Computed values

Compound & Space group & Functional & Remark & Result & experimental value \\
\hline
YAlSc4N6 & Cm & PET-OMat-S (machine-learned potential) & - & shear modulus (Hill average) 123.3 GPa; Young's modulus (Hill average) 302.4 GPa; highest zone-centre vibration of the computed cell 654.8 cm⁻¹; energy of mixing from YSc2N3 and AlSc2N3 in the C2/m structure 11.40 meV/atom; Poisson's ratio (Hill average) 0.227; longitudinal speed of sound in a polycrystal 8.770 km/s & - \\
Pd & Fm3̄m & PW91 & - & shear modulus (Hill average) 35.97 GPa; Young's modulus (Hill average) 100.7 GPa; elastic constant C11 189.4 GPa; elastic constant C12 157.1 GPa; elastic constant C44 60.89 GPa; Poisson's ratio (Hill average) 0.400 & shear modulus = 43.5 GPa (fcc), Young's modulus = 117 GPa (cold worked), C11 = 227.1 GPa (cubic, single crystal), C12 = 176.04 GPa (fcc, single crystal, 300 K, adiabatic), C44 = 71.7 GPa (single crystal, 300 K, adiabatic), Poisson's ratio = 0.393 (polycrystal, 291 K, cast) \\
MgGeN₂ & R3m & DFT (PBEsol) & - & shear modulus (Hill average) 69.98 GPa; Young's modulus (Hill average) 179.8 GPa; elastic constant C11 261.2 GPa; elastic constant C12 94.07 GPa; elastic constant C13 59.96 GPa & - \\
CaSnTa2O7 & Imma & SevenNet-0 (machine-learned potential) & - & shear modulus (Hill average) 79.93 GPa; Young's modulus (Hill average) 202.9 GPa; highest zone-centre vibration of the computed cell 826.4 cm⁻¹; Poisson's ratio (Hill average) 0.269; longitudinal speed of sound in a polycrystal 6.018 km/s; transverse speed of sound in a polycrystal 3.382 km/s & - \\
Re3S4Cl & P-1 & PET-MAD-S 1.6+D3(BJ) (machine-learned potential) & - & shear modulus (Hill average) 20.71 GPa; Young's modulus (Hill average) 51.29 GPa; Poisson's ratio (Hill average) 0.238 & - \\
Rb₂Cd₈As₃P₃ & P2/m & SevenNet-l3i5 (machine-learned potential) & - & shear modulus (Hill average) 14.03 GPa; Young's modulus (Hill average) 36.34 GPa; highest zone-centre vibration of the computed cell 244.9 cm⁻¹; energy of mixing from RbCd4As3 and RbCd4P3 in the R-3m structure 4.433 meV/atom; Poisson's ratio (Hill average) 0.295; longitudinal speed of sound in a polycrystal 3.036 km/s & - \\
MgCr₂Se₄ & Fd3̄m & MACE-MPA-0 (machine-learned potential) & - & shear modulus (Hill average) 19.48 GPa; Young's modulus (Hill average) 53.13 GPa; elastic constant C11 80.06 GPa; elastic constant C12 57.50 GPa; elastic constant C44 28.08 GPa; Poisson's ratio (Hill average) 0.364 & - \\
ordered GaSb₀.₅P₀.₅ & P4̄m2 & PET-MAD-S 1.6 (machine-learned potential) & - & shear modulus (Hill average) 37.57 GPa; Young's modulus (Hill average) 93.46 GPa; energy of mixing from GaSb and GaP in the F-43m structure 78.87 meV/atom; Poisson's ratio (Hill average) 0.244; longitudinal speed of sound in a polycrystal 4.715 km/s; transverse speed of sound in a polycrystal 2.745 km/s & - \\
InAl3AsPSb2 & Cm & SevenNet-l3i5 (machine-learned potential) & - & shear modulus (Hill average) 24.42 GPa; Young's modulus (Hill average) 64.12 GPa; highest zone-centre vibration of the computed cell 358.0 cm⁻¹ & - \\
Hf₂NbZr₂N₅ & C2/m & SevenNet-0 (machine-learned potential) & - & shear modulus (Hill average) 95.25 GPa; Young's modulus (Hill average) 257.5 GPa; highest zone-centre vibration of the computed cell 523.9 cm⁻¹; Poisson's ratio (Hill average) 0.352; longitudinal speed of sound in a polycrystal 6.506 km/s; transverse speed of sound in a polycrystal 3.110 km/s & - \\
CaMg₄O₅ & R3̄m & MACE-MPA-0+D3(BJ) (machine-learned potential) & - & shear modulus (Hill average) 110.2 GPa; Young's modulus (Hill average) 265.9 GPa; elastic constant C11 294.6 GPa; elastic constant C12 84.33 GPa; elastic constant C13 67.75 GPa; elastic constant C33 328.1 GPa & - \\
PbSnSSe & R3m & PET-OMat-S (machine-learned potential) & - & shear modulus (Hill average) 13.88 GPa; Young's modulus (Hill average) 37.00 GPa; elastic constant C11 67.54 GPa; elastic constant C12 26.43 GPa; elastic constant C13 27.90 GPa; elastic constant C33 41.57 GPa & - \\
Ta₂NbRu₉ & Cmmm & PET-OMat-S (machine-learned potential) & - & shear modulus (Hill average) 115.0 GPa; Young's modulus (Hill average) 299.9 GPa; Poisson's ratio (Hill average) 0.304 & - \\
Sb₄PO₄Cl & C2/m & MACE-MPA-0 (machine-learned potential) & - & shear modulus (Hill average) 13.66 GPa; Young's modulus (Hill average) 35.49 GPa; highest zone-centre vibration of the computed cell 512.8 cm⁻¹ & - \\
Pd2GeSi & Pmn21 & SevenNet-l3i5 (machine-learned potential) & - & shear modulus (Hill average) 29.83 GPa; Young's modulus (Hill average) 83.41 GPa & - \\
MnFe₃ & Cmmm & MEAM (force field) & - & shear modulus (Hill average) 77.11 GPa; Young's modulus (Hill average) 200.1 GPa & - \\
zinc-blende HgTe & - & PBEsol+D3(BJ)-ATM & doubtful: the k-mesh, or the interpolation on it, may be too coarse & shear modulus (Hill average) 12.42 GPa; Young's modulus (Hill average) 34.25 GPa; elastic constant C11 55.93 GPa; elastic constant C12 42.91 GPa; elastic constant C44 19.10 GPa; Poisson's ratio (Hill average) 0.379 & shear modulus = 14.7 GPa, Young's modulus = 39.4 GPa (290 K, Hill average from single-crystal stiffnesses), C11 = 53.86 GPa (single crystal, 290 K, ultrasonic), C12 = 36.6 GPa (zinc blende, 300 K), C44 = 20.5 GPa (zincblende, 300 K), Poisson's ratio = 0.344 (isotropic average of measured elastic constants) \\
Mg₂Zn₃CdO₆ & Cm & SevenNet-0 (machine-learned potential) & - & shear modulus (Hill average) 36.86 GPa; Young's modulus (Hill average) 100.2 GPa; highest zone-centre vibration of the computed cell 559.5 cm⁻¹; energy of mixing from MgZn2O3 and MgCd2O3 in the Cm structure 11.86 meV/atom; Poisson's ratio (Hill average) 0.358; longitudinal speed of sound in a polycrystal 5.897 km/s & - \\
LiCuTi4S8 & F-43m & DFT (PBE) & - & shear modulus (Hill average) 29.03 GPa; Young's modulus (Hill average) 77.55 GPa; highest zone-centre vibration of the computed cell 428.5 cm⁻¹; energy of mixing from LiTi2S4 and CuTi2S4 in the Fd-3m structure 2.543 meV/atom & - \\
Li₆VBr₇Cl & I4mm & PET-OMat-S (machine-learned potential) & - & shear modulus (Hill average) 13.57 GPa; Young's modulus (Hill average) 33.96 GPa; highest zone-centre vibration of the computed cell 355.5 cm⁻¹; energy of mixing from Li6VCl8 and Li6VBr8 in the Fm-3m structure 3.466 meV/atom; Poisson's ratio (Hill average) 0.252; longitudinal speed of sound in a polycrystal 3.424 km/s & - \\
W₁₄TaMo & I4̄2m & EAM (force field) & - & shear modulus (Hill average) 130.2 GPa; Young's modulus (Hill average) 335.5 GPa; highest zone-centre vibration of the computed cell 305.9 cm⁻¹; energy of mixing from W7Mo and W7Ta in the P-4m2 structure -0.214 meV/atom; Poisson's ratio (Hill average) 0.288 & - \\
MgTiCu₂ & P4/mmm & PET-OMat-S (machine-learned potential) & - & shear modulus (Hill average) 39.74 GPa; Young's modulus (Hill average) 103.5 GPa; elastic constant C11 113.1 GPa; elastic constant C12 80.07 GPa; elastic constant C13 68.38 GPa; elastic constant C33 127.0 GPa & - \\
MgCdZn₂O₄ & Amm2 & MACE-MPA-0 (machine-learned potential) & - & shear modulus (Hill average) 26.77 GPa; Young's modulus (Hill average) 73.51 GPa; highest zone-centre vibration of the computed cell 548.8 cm⁻¹; energy of mixing from MgZnO2 and CdZnO2 in the Cmmm structure 16.45 meV/atom & - \\
K₃Mg₂CdF₉ & P3̄m1 & PET-MAD-S 1.6 (machine-learned potential) & - & shear modulus (Hill average) 37.73 GPa; Young's modulus (Hill average) 96.60 GPa; highest zone-centre vibration of the computed cell 556.2 cm⁻¹; energy of mixing from KMgF3 and KCdF3 in the Pm-3m structure 0.092 meV/atom; Poisson's ratio (Hill average) 0.280; longitudinal speed of sound in a polycrystal 5.860 km/s & - \\